Calculated properties

Crystal; Space group; Method; Result; observed
Co; R-3m; DFT (r2SCAN); volume 10.7 Å³/atom; Co (Fm-3m): volume = 11.13 Å³/atom (291 K, diffraction)
CsTlCu2Cl4; I222; DFT (r2SCAN); energy of formation -1.14 eV/atom; -